DFT results

When MnBiO4 in I41/amd (↑↑↓↓ spin order) is calculated with r2SCAN0, the net magnetization is 0.00 μB/atom.
When C30H32N2O2 in P-1 (at p = 3 GPa) is calculated with rVV10 (remark: doubtful: the cell isn't fully relaxed), the average volume per atom is 7.4 Å³/atom. Experimentally, C30H32N2O2 (P-1) at ambient pressure has a volume of 9.14 Å³/atom (293 K, diffraction).